Cs2NaYCl6 (space group Fm-3m) | r2SCAN+rVV10 (remark: without LO-TO splitting) | ω_max(Γ): 295 cm^-1; vs lab value: highest zone-centre phonon = 285 cm⁻¹ (Raman spectroscopy)
Ti₂ZrPb₃O₉ (space group #8) | r2SCAN (remark: without LO-TO splitting) | ω_max(Γ): 808 cm^-1
CuCs₂Br₄ (space group #62) | r2SCAN+rVV10 (remark: without LO-TO splitting) | ω_max(Γ): 236 cm^-1
ScFeO₃ (space group #194) | r2SCAN+U (remark: without LO-TO splitting) | ω_max(Γ): 677 cm^-1
ZrGeO₄ (space group #88) | r2SCAN (remark: without LO-TO splitting) | ω_max(Γ): 794 cm^-1; vs lab value: highest zone-centre phonon = 802 cm⁻¹ (powder, Raman spectroscopy)
Fe-langasite NbFe₃Sr₃Si₂O₁₄ | r2SCAN+U (remark: without LO-TO splitting) | ω_max(Γ): 986 cm^-1
BiAuCaSr (space group #216) | r2SCAN+rVV10 (remark: without LO-TO splitting) | ω_max(Γ): 150 cm^-1
Pt3Sb (space group I4/mmm) | r2SCAN (remark: has imaginary modes; without LO-TO splitting) | ω_max(Γ): 165 cm^-1